crystal & space group & system & functional & remark & formation energy [eV/atom] & experimental value \\
\hline
MoO9W2 & Cmmm & - & DFT-PBEsol & - & -2.11 & - \\
PdSn4 & Ccce & - & vdW-DF-cx & doubtful: it includes the strain energy of another functional's geometry & -0.24 & formation enthalpy -135 kJ/mol \\
CuPt-ordered InAlP2 & R3m & - & PBEsol+D3(BJ) & - & -0.30 & - \\
AlGa2InO6 & R3 & - & DFT-PBEsol & - & -2.12 & - \\
Fe2Ni3 & R-3m & - & DFT (LDA) & doubtful: it includes the strain energy of another functional's geometry & 0.09 & - \\
HSi & P-3m1 & freestanding sheet, thickness 1 layer & DFT (LDA) & - & 0.03 & - \\
CdZn4Te5 & R3m & - & PET-OMAD-S (machine-learned potential) & - & -0.39 & - \\
LiSc & P4/mmm & - & WC & - & 0.26 & - \\
ordered Sc0.25Al0.75N & Pm-3m & - & revTPSS & doubtful: it includes the strain energy of another functional's geometry & -1.33 & - \\
Cd2Zn2TeSe3 & Fmm2 & - & DFT-PBE & - & -0.59 & - \\
Cs2F6Hf & P-3m1 & - & vdW-DF-C09 & - & -3.84 & - \\
PtPdGe2 & P21/m & - & PET-OMat-S (machine-learned potential) & - & -0.47 & - \\
Ge2NiPd & P21/m & - & MACE-MPA-0 (machine-learned potential) & - & -0.37 & - \\
AgAu3I4In4N4 & C2 & - & DFT-PBE & - & 0.20 & - \\
ZnCl2 & Pna21 & - & DFT-PBEsol & - & -1.18 & formation enthalpy -415.1 kJ/mol (at 298 K) \\
MoTa & Cmmm & - & DFT-PBEsol & - & -0.10 & - \\
ordered TaAs0.5P0.5 & Imm2 & - & DFT-PBEsol & - & -0.80 & - \\
O9SnSr3Zr2 & Cmmm & - & DFT-PBEsol & - & -3.17 & - \\
AsO7PSi & P21 & - & DFT-PBEsol & - & -1.97 & - \\
Al3Na7O8 & P-1 & - & DFT-r2SCAN & - & -2.37 & - \\
AsGa & - & - & PBE+D3(BJ) & doubtful: it includes the strain energy of another functional's geometry & -0.31 & formation enthalpy -71 kJ/mol (298 K) \\
O6Sr2TiZr & P4/mmm & - & MACE-MPA-0 (machine-learned potential) & - & -3.31 & - \\
AuGaLi4Mg2 & R3m & - & WC & doubtful: it includes the strain energy of another functional's geometry & -0.34 & - \\
Hf3S5Te & Cm & - & DFT (LDA) & doubtful: it includes the strain energy of another functional's geometry & -1.54 & - \\